According to DFT-PBEsol, La2PbTiO6 (R-3) has an elastic stiffness c13 of 43.47 GPa, an elastic stiffness c33 of 146.1 GPa, an elastic stiffness c44 of 32.24 GPa, a VRH Poisson's ratio of 0.322, an isotropic aggregate V$_{P}$ of 4.743 km s⁻¹ and a transverse wave speed c$_{T}$ in a polycrystalline solid of 2.432 km s⁻¹.

At the DFT-PBEsol level, hexagonal ScAu$_{2}$ (P6/mmm) (at 3 GPa) shows an elastic stiffness c13 of 78.94 GPa, an elastic stiffness c33 of 142.4 GPa, an elastic stiffness c44 of 21.78 GPa, a VRH Poisson's ratio of 0.430, an isotropic aggregate V$_{P}$ of 3.456 km s⁻¹ and a transverse wave speed c$_{T}$ in a polycrystalline solid of 1.212 km s⁻¹.

At the DFT-PBE level, tetragonal HfNbC$_{2}$ (P4/mmm) shows an elastic stiffness c13 of 116.8 GPa, an elastic stiffness c33 of 571.8 GPa and an elastic stiffness c44 of 175.8 GPa.

At the DFT-r2SCAN level, tetragonal AlGaAs$_{2}$ (P4/mmm) shows an elastic stiffness c13 of 51.96 GPa, an elastic stiffness c33 of 148.3 GPa, an elastic stiffness c44 of 14.10 GPa and a VRH Poisson's ratio of 0.360.

According to PBE+D3(BJ), Al4TeSeS2 (P3m1, trigonal) has an elastic stiffness c13 of 10.78 GPa, an elastic stiffness c33 of 34.92 GPa and an elastic stiffness c44 of 9.19 GPa.

According to r2SCAN+rVV10, Sb2STe2 (R3m) has an elastic stiffness c13 of 21.41 GPa, an elastic stiffness c33 of 38.64 GPa, an elastic stiffness c44 of 22.92 GPa and a VRH Poisson's ratio of 0.339.

According to DFT-PBEsol, trigonal Cd$_{3}$Mg$_{3}$S$_{5}$Se (P3m1) has an elastic stiffness c13 of 41.10 GPa, an elastic stiffness c33 of 89.80 GPa, an elastic stiffness c44 of 14.91 GPa, a VRH Poisson's ratio of 0.365, an isotropic aggregate V$_{P}$ of 4.665 km s⁻¹ and a transverse wave speed c$_{T}$ in a polycrystalline solid of 2.152 km s⁻¹.

According to DFT-PBEsol, trigonal YScGaN$_{3}$ (P3m1) has an elastic stiffness c13 of 100.3 GPa, an elastic stiffness c33 of 378.1 GPa, an elastic stiffness c44 of 79.24 GPa, a VRH Poisson's ratio of 0.319, an isotropic aggregate V$_{P}$ of 7.174 km s⁻¹ and a transverse wave speed c$_{T}$ in a polycrystalline solid of 3.697 km s⁻¹.

According to DFT-PBEsol, tetragonal Al$_{4}$Bi$_{2}$AsSb (P-42m) has an elastic stiffness c13 of 38.84 GPa, an elastic stiffness c33 of 77.12 GPa, an elastic stiffness c44 of 34.75 GPa, a VRH Poisson's ratio of 0.275, an isotropic aggregate V$_{P}$ of 4.114 km s⁻¹ and a transverse wave speed c$_{T}$ in a polycrystalline solid of 2.293 km s⁻¹.

At the DFT-r2SCAN level, tetragonal TaMoC$_{2}$ (P4/mmm) shows an elastic stiffness c13 of 148.3 GPa, an elastic stiffness c33 of 681.0 GPa, an elastic stiffness c44 of 170.6 GPa, a VRH Poisson's ratio of 0.248, an isotropic aggregate V$_{P}$ of 7.295 km s⁻¹ and a transverse wave speed c$_{T}$ in a polycrystalline solid of 4.224 km s⁻¹.

At the DFT-PBE level, tetragonal CSi$_{9}$ (I-4) shows an elastic stiffness c13 of 67.69 GPa, an elastic stiffness c33 of 179.6 GPa, an elastic stiffness c44 of 89.68 GPa, a VRH Poisson's ratio of 0.213, an empirically estimated Vickers hardness of 11.09 GPa and an isotropic aggregate V$_{P}$ of 9.058 km s⁻¹.

At the DFT-PBE level, rhombohedral ScInN$_{2}$ (R-3m) shows an elastic stiffness c13 of 87.15 GPa, an elastic stiffness c33 of 352.4 GPa, an elastic stiffness c44 of 93.37 GPa, a VRH Poisson's ratio of 0.243, an isotropic aggregate V$_{P}$ of 7.176 km s⁻¹ and a transverse wave speed c$_{T}$ in a polycrystalline solid of 4.180 km s⁻¹.

According to r2SCAN+D3(BJ), tetragonal Sc$_{3}$In$_{2}$N$_{5}$ (I4/mmm) has an elastic stiffness c13 of 131.2 GPa, an elastic stiffness c33 of 351.0 GPa, an elastic stiffness c44 of 152.8 GPa, a VRH Poisson's ratio of 0.225, an isotropic aggregate V$_{P}$ of 7.996 km s⁻¹ and a transverse wave speed c$_{T}$ in a polycrystalline solid of 4.761 km s⁻¹.

At the PBE+D3 level, tetragonal Li$_{4}$BaSe$_{2}$I$_{2}$ (P4/mmm) shows an elastic stiffness c13 of 13.03 GPa, an elastic stiffness c33 of 32.50 GPa, an elastic stiffness c44 of 5.17 GPa, a VRH Poisson's ratio of 0.313, an isotropic aggregate V$_{P}$ of 3.196 km s⁻¹ and a transverse wave speed c$_{T}$ in a polycrystalline solid of 1.667 km s⁻¹.

At the DFT-PBEsol level, rhombohedral Li$_{3}$BiSe$_{3}$ (R3c) shows an elastic stiffness c13 of 10.51 GPa, an elastic stiffness c33 of 36.62 GPa and an elastic stiffness c44 of 14.20 GPa.

According to GFN1-xTB (tight binding), tetragonal GeSi$_{4}$C$_{5}$ (I-4) has an elastic stiffness c13 of 134.9 GPa, an elastic stiffness c33 of 318.2 GPa, an elastic stiffness c44 of 168.7 GPa, a VRH Poisson's ratio of 0.225, an empirically estimated Vickers hardness of 19.94 GPa and an isotropic aggregate V$_{P}$ of 10.24 km s⁻¹.

According to DFT-PBE, trigonal ScInAl$_{2}$O$_{6}$ (P-3m1) has an elastic stiffness c13 of 133.9 GPa, an elastic stiffness c33 of 295.8 GPa, an elastic stiffness c44 of 120.4 GPa, a VRH Poisson's ratio of 0.285, an isotropic aggregate V$_{P}$ of 8.165 km s⁻¹ and a transverse wave speed c$_{T}$ in a polycrystalline solid of 4.476 km s⁻¹.

At the DFT (LDA) level, AgCuBr2 (P3m1) shows an elastic stiffness c13 of 47.97 GPa, an elastic stiffness c33 of 88.76 GPa and an elastic stiffness c44 of 5.94 GPa.

When YAlO3 (Pnma) is measured, the longitudinal speed of sound is 8.127 km/s (isotropic value from measured K). When YAlO3 (perovskite structure, Pnma) is measured, the transverse speed of sound is 4.57 km/s (polycrystal). According to DFT-PBEsol, trigonal YAlO$_{3}$ (P3m1) has an elastic stiffness c13 of 63.86 GPa, an elastic stiffness c33 of 75.95 GPa, an elastic stiffness c44 of 55.70 GPa, a VRH Poisson's ratio of 0.335, an isotropic aggregate V$_{P}$ of 5.704 km s⁻¹ and a transverse wave speed c$_{T}$ in a polycrystalline solid of 2.841 km s⁻¹.

According to rVV10, trigonal GeSc$_{4}$Te$_{7}$ (P-3m1) has an elastic stiffness c13 of 17.14 GPa, an elastic stiffness c33 of 49.37 GPa, an elastic stiffness c44 of 13.88 GPa and a VRH Poisson's ratio of 0.258.

According to WC, tetragonal RhCd$_{2}$ (P4/mmm) has an elastic stiffness c13 of 82.21 GPa, an elastic stiffness c33 of 186.3 GPa, an elastic stiffness c44 of 59.96 GPa, a VRH Poisson's ratio of 0.302, an isotropic aggregate V$_{P}$ of 4.399 km s⁻¹ and a transverse wave speed c$_{T}$ in a polycrystalline solid of 2.341 km s⁻¹.

At the vdW-DF-C09 level, rhombohedral ZnSiN$_{2}$ (R3m) shows an elastic stiffness c13 of 94.54 GPa, an elastic stiffness c33 of 366.7 GPa and an elastic stiffness c44 of 76.87 GPa.

Experimentally, InP (F-43m) has a Poisson's ratio of 0.36 and a microindentation hardness of 540 kgf/mm². Experimentally, InP (zincblende, F-43m) has a longitudinal speed of sound of 5.13 km/s (300 K). According to DFT (LDA), wurtzite InP (P63mc) has an elastic stiffness c13 of 40.09 GPa, an elastic stiffness c33 of 141.1 GPa, an elastic stiffness c44 of 27.91 GPa, a VRH Poisson's ratio of 0.297, an empirically estimated Vickers hardness of 5.121 GPa and an isotropic aggregate V$_{P}$ of 4.883 km s⁻¹.

In experiments on Sn (I41/amd), the Poisson's ratio is 0.36, the longitudinal speed of sound is 3380 m/s (293 K) and the transverse speed of sound is 1.67 km/s (polycrystal, 295 K). According to DFT-PBE, body-centered tetragonal Sn (I4/mmm) has an elastic stiffness c13 of 45.76 GPa, an elastic stiffness c33 of 44.49 GPa, an elastic stiffness c44 of 20.29 GPa, a VRH Poisson's ratio of 0.425, an isotropic aggregate V$_{P}$ of 2.797 km s⁻¹ and a transverse wave speed c$_{T}$ in a polycrystalline solid of 1.008 km s⁻¹.

According to DFT-PBE, trigonal Zn$_{4}$SeTe$_{3}$ (P3m1) has an elastic stiffness c13 of 24.46 GPa, an elastic stiffness c33 of 92.50 GPa, an elastic stiffness c44 of 18.93 GPa, a VRH Poisson's ratio of 0.288, an isotropic aggregate V$_{P}$ of 3.771 km s⁻¹ and a transverse wave speed c$_{T}$ in a polycrystalline solid of 2.056 km s⁻¹.

According to DFT-PBE, hexagonal HfWN$_{2}$ (P-6m2) has an elastic stiffness c13 of 146.5 GPa, an elastic stiffness c33 of 589.7 GPa, an elastic stiffness c44 of 179.0 GPa, a VRH Poisson's ratio of 0.232, an isotropic aggregate V$_{P}$ of 6.146 km s⁻¹ and a transverse wave speed c$_{T}$ in a polycrystalline solid of 3.632 km s⁻¹.

At the DFT-PBEsol level, tetragonal Pb$_{2}$SnTiO$_{6}$ (P4mm) shows an elastic stiffness c13 of 84.57 GPa, an elastic stiffness c33 of 131.0 GPa, an elastic stiffness c44 of 39.44 GPa, a VRH Poisson's ratio of 0.306, an isotropic aggregate V$_{P}$ of 4.778 km s⁻¹ and a transverse wave speed c$_{T}$ in a polycrystalline solid of 2.526 km s⁻¹.

According to AM05, tetragonal HfTaC$_{2}$ (P4/mmm) has an elastic stiffness c13 of 107.4 GPa, an elastic stiffness c33 of 710.7 GPa and an elastic stiffness c44 of 193.7 GPa.

According to r2SCAN+D3(BJ), HfSnS4 (P3m1) has an elastic stiffness c13 of 9.41 GPa, an elastic stiffness c33 of 33.30 GPa, an elastic stiffness c44 of 7.80 GPa and a VRH Poisson's ratio of 0.241.

At the DFT-PBE level, trigonal AlB$_{2}$N$_{2}$P (P3m1) shows an elastic stiffness c13 of 71.28 GPa, an elastic stiffness c33 of 515.6 GPa, an elastic stiffness c44 of 130.4 GPa, a VRH Poisson's ratio of 0.241, an empirically estimated Vickers hardness of 19.24 GPa and an isotropic aggregate V$_{P}$ of 10.95 km s⁻¹.

At the DFT (LDA) level, CuAu-ordered InGaSb2 (P-4m2) (remark: doubtful) shows an elastic stiffness c13 of 39.78 GPa, an elastic stiffness c33 of 77.01 GPa and an elastic stiffness c44 of 33.71 GPa.

At the DFT-PBE level, tetragonal HfWC$_{2}$ (P4/mmm) shows an elastic stiffness c13 of 114.1 GPa, an elastic stiffness c33 of 695.8 GPa, an elastic stiffness c44 of 175.6 GPa, a VRH Poisson's ratio of 0.228, an isotropic aggregate V$_{P}$ of 6.335 km s⁻¹ and a transverse wave speed c$_{T}$ in a polycrystalline solid of 3.760 km s⁻¹.